Computed values

formula, symmetry, case, functional, remark, result, measured
Cu₂K₂SSe, "Amm2, no. 38", -, r2SCAN meta-GGA, -, m_e* 0.38 m0, -
Zn₃TeN₄, "I4̄2m, no. 121", -, HLE17, -, calculated band-gap energy 1.14 eV, -
SrBaNa₂As₂, "P4̄m2, no. 115", -, PET-OMAD-S (machine-learned potential), without LO-TO splitting, maximum zone-center phonon frequency (no LO-TO splitting) 170 cm^-1, -
YZrZnCd, I4/mmm, -, GGA-PBEsol, -, bulk modulus B_0 84 GPa, -
ZnPbCdMgSe₄, "I4̄, no. 82", -1% strain applied along the [110] axis, r2SCAN meta-GGA, -, c 11.76 Å; crystal density 5.238 g/cm³; mean nearest-neighbour (NN) spacing 2.561 Å; shortest Se nearest-neighbour distance 2.459 Å; maximum distance from Se to its first-shell neighbors 2.948 Å; average transverse strain 0.470 %, -
LuSi₂TaO₈, "I4̄, no. 82", -, PBE0, -, calculated band-gap energy 5.83 eV, -
Sc₂MnS₂Se₂, "P1, no. 1", -, BEEF-vdW, -, ΔE_f -1.33 eV/atom, -
GaHg₂AgSe₄, "I4̄2m, no. 121", -, GGA-PBEsol, -, mean atomic volume 26.5 Å³/atom, -
CdPtW, "P4/nmm, no. 129", -, rev-vdW-DF2, -, average DOS within approximately ±0.2 eV of the Fermi level 0.443 states/eV per atom, -
SnFe3Ge2, P6/mmm, -, GGA-PBEsol, -, mean atomic volume 14.6 Å³/atom, -
Ba₄N₂HCl, "R3̄m, no. 166", -, HSE06 hybrid DFT, without LO-TO splitting, maximum zone-center phonon frequency (no LO-TO splitting) 734 cm^-1, -
Ga₂TeSe, "R3̄m, no. 166", applied [112̄0]–[11̄00] shear of +4.5%, HSE06 hybrid DFT, -, calculated band-gap energy 0.00 eV, "GaTe0.5Se0.5 (alloy, monoclinic, C2/m): band gap 1.8 eV (nanostructure, photoluminescence)"
epsilon-Ag3Sn, Pmmn, +1.5% uniaxial strain along [010], HISS, -, calculated band-gap energy 0.00 eV, "unstrained Ag3Sn (Pmmn): band gap 0 eV (a metal, no gap)"
AlCaSr, "P4/nmm, no. 129", -, r2SCAN meta-GGA, -, average DOS within approximately ±0.2 eV of the Fermi level 0.874 states/eV per atom, -
W₄Ta, "R3̄m, no. 166", (112̄0) plane strained biaxially by +2%, DFT-LDA, -, average DOS within approximately ±0.2 eV of the Fermi level 0.388 states/eV per atom; strain energy 18.44 meV atom⁻¹; half-trace of the in-plane stress tensor (compression negative) 9.033 GPa, -
LuLaCa₂, "P4mm, no. 99", -, HISS, -, average DOS within approximately ±0.2 eV of the Fermi level 1.067 states/eV per atom; average v_F 1.349 10⁵ m/s, -